We ran HISS on the (112̄0) surface of CaMg₅As₄ in #164 (4.3 Å thin film) and found that its calculated direct gap Eg,dir is 2.044 eV.
We ran HISS on the (100) surface of AgCd2GaSe4 in I-42m (6.0 Å film) and found that its calculated direct gap Eg,dir is 2.478 eV. Experiment gives bulk AgCd2GaSe4 (Pmn21) a band gap of 1.7 eV (293 K, optical absorption edge).
When the (001) surface of Bi₂SSe₂ in #62 (11.2 Å thin film) is calculated with HSE, the calculated direct gap Eg,dir is 2.024 eV.
When the (100) surface of silver gallium ditelluride (AgGaTe₂) in #14 (7.6 Å thin film) is calculated with r2SCAN+rVV10, the calculated direct gap Eg,dir is 1.829 eV. As measured, bulk AgGaTe2 (chalcopyrite, I-42d) has a band gap of 1.32 eV (298 K, direct).
We ran HSE06@PBE on a sheet of GeSb2SeTe3 in Pm (1 layer) and found that its calculated direct gap Eg,dir is 0.985 eV.
When a two-dimensional (2D) nanosheet of SbSeCl in #12 (1L) is calculated with r2SCAN+D3(BJ)-ATM, the calculated direct gap Eg,dir is 1.697 eV.
We ran HSE on In2SnBr2I2 in C2/m and found that its calculated direct gap Eg,dir is 2.067 eV.
When KYTe₂ in #166 is calculated with LDA, the calculated direct gap Eg,dir is 2.063 eV.